Task: estimate the r²SCAN+U result for CrTiTaO6 (space group P-421m) (remark: the magnetic order is undecided).
Answer: magnetic moment 0.33 μ_B/atom

Q: What does linear response in r²SCAN give for Sc3S4 (space group Cmmm, no. 65)?
A: The electron-phonon interaction constant λ is 0.23.

Q: What does r²SCAN+rVV10 give for the (11-23) surface of Y3ScO6 (space group R3)?
A: The surface energy is 1.73 J m-2.

Task: estimate the r²SCAN+rVV10 result for PdSe2 (space group C2/c).
Answer: cell volume per atom 20.4 Å3/atom
Experiment gives PdSe2 (Pbca) a volume of 21.20 Å³/atom (diffraction).

Task: estimate the r²SCAN, harmonic result for Ca3Ga2N4 (space group I41/acd, no. 142).
Answer: lowest zone-centre optical mode frequency calculated with r2SCAN (negative if imaginary) 28 1/cm, r2SCAN maximum zone-center phonon frequency without the nonanalytic correction 696 1/cm, minimum r2SCAN phonon frequency at cell-doubling zone-boundary points (negative if imaginary) 11 1/cm, frequency of the leading phonon instability in r²SCAN (negative, 0 if no mode is unstable) 0 1/cm, ω_max (r2SCAN) 696 1/cm and average phonon frequency (r2SCAN) 322 1/cm

Task: estimate the HSEsol result for BaBi2O4 (space group C2/m).
Answer: magnetic moment 0.00 μ_B/atom

Task: estimate the r2SCAN meta-GGA result for Mn2GaPaO6 (space group R3, no. 146).
Answer: cell volume per atom 12.1 Å3/atom

Task: estimate the HSE06+D3 result for CuZn2GaTe4 (space group I-42m, no. 121).
Answer: cell volume per atom 26.9 Å3/atom

Q: What does derived from AMSET without the carriers' screening of phonons (r²SCAN's bands fitted to HSE06's, with spin-orbit coupling), and from the phonons' Boltzmann equation (r²SCAN+rVV10) give for Ag2Ga2Te3S (space group C2)?
A: The ZT_max (p-type, T = 600 K, κph scaled from 300 K) is 0.894.

Q: What does HSE06, on the structure from r²SCAN+U give for Li4FeSi2O7 (space group Cc, no. 9)?
A: The high-frequency dielectric constant is 2.74.

Q: What does Meep, on r²SCAN give for NpIn3 (space group Pm-3m, no. 221)?
A: The extinction ratio of the wire-grid polariser at a wavelength of 365 nm is 23.8 dB and the wire-grid transmission for the passed polarisation at 365 nm is 67 %.

Q: What does r2SCAN meta-GGA give for MgGa2Se2S2 (space group R-3m)?
A: The high-frequency dielectric constant is 5.73.